DFT results

Formula  Space group  Case  experimental value  Method  Remark  Result
rhombohedral tricalcium silicate  -  -  Ca3SiO5 (phase not stated): Young's modulus = 135 GPa  DFT (r2SCAN)  -  shear modulus 54 GPa; Young's modulus 139 GPa
Sc2InS4  Fd-3m  (100) surface  -  DFT (r2SCAN)  -  surface energy 0.4 J/m2
Sb3AsTe6  P21/m  -  -  the single-layer tool (HSE06, on r²SCAN+D4's structure)  -  band gap of a free layer in HSE06 0.58 eV
KCa₇(O₂)₈  P1  -  -  r²SCAN0  -  formation energy -1.9 eV/atom
low-temperature germanium disulfide  Fdd2  Br in an interstitial position  -  r²SCAN, against HSE06's band edges  relaxed again to a c axis 8% longer than its try's  defect's donor level, below the conduction-band bottom 1.90 eV; defect's acceptor level, above the valence-band top 1.70 eV; defect's deepest level, from the nearer band edge 1.70 eV
ilmenite-type magnesium metastannate  -  -  -  hybrid DFT (HSE06)  or more  least vertical distance from the electrons' band to the next, near its edge, in HSE06 3 eV
TbNb₂N₄  Cmcm  neutral N monovacancy, nitrogen chemical potential at its upper limit  -  DFT (r2SCAN)  -  formation energy 2.6 eV
n = 2 Ruddlesden–Popper Sr₃Ti₂O₇  -  -  volume = 12.92 Å³/atom (diffraction)  r²SCAN+U  -  volume 13 Å³/atom
Pd4AgGa  C2/m  -  -  DFT (r2SCAN)  -  net magnetic moment 0.0 μB/atom
V₂Al₃  P4/m  -  -  DFT (r2SCAN)  -  bulk modulus 145 GPa
CuAlTeS  Cc  -  -  hybrid DFT (HSE06)  -  net magnetic moment 0.0 μB/atom
Sc₈C₄N  R-3m  -  -  DFT (r2SCAN)  -  shear modulus 73 GPa; Young's modulus 179 GPa
TaV2  P63/mmc  no spin  -  r²SCAN+rVV10  -  formation energy -0.1 eV/atom
RbK₃Li₁₂Si₄O₁₆  I4/m  (101) slab  -  DFT (PBEsol)  may be polar  surface energy 0.7 J/m2
La₅IrAu₂  Pbam  -  -  r²SCAN+rVV10  -  formation energy -0.7 eV/atom
Nd₈Cr₇RhO₂₄  P-1  (02-3) slab  -  r²SCAN+U  -  surface energy 1.6 J/m2
Cr3RhN  Pm-3m  -  -  DFT (r2SCAN)  -  volume 12 Å³/atom
Li2Pd5Si  Cmcm  -  -  DFT (r2SCAN)  -  bulk modulus 120 GPa
Hf₃Ni₄As₄  Pm  (20-1) slab, spin-restricted  -  DFT (r2SCAN)  -  surface energy 1.5 J/m2
TbZrSb  I4/mmm  -  -  r²SCAN+rVV10  -  elongation of the equilibrium shape 1; flatness of the equilibrium shape 1.27; share of the equilibrium shape on its main form of face 38.3 %; mean surface energy of the equilibrium shape 1.36 J/m²; formation energy of a 5 nm particle -0.689 eV per atom; sphericity of the equilibrium shape 0.93
wurtzite LiBr  P63mc  -  LiBr (Fm-3m): band gap = 7.6 eV  G0W0@r²SCAN  -  calculated band gap by G0W0 8.02 eV
ordered Mg₀.₂₅Zn₀.₇₅O  I-42m  -  -  r²SCAN+rVV10  -  bulk modulus 146 GPa
AgMgCl₃  R-3  -  -  r²SCAN+rVV10  -  net magnetic moment 0.0 μB/atom
Sc₂MgHf  Pmmn  -  -  DFT (r2SCAN)  -  formation energy 0.1 eV/atom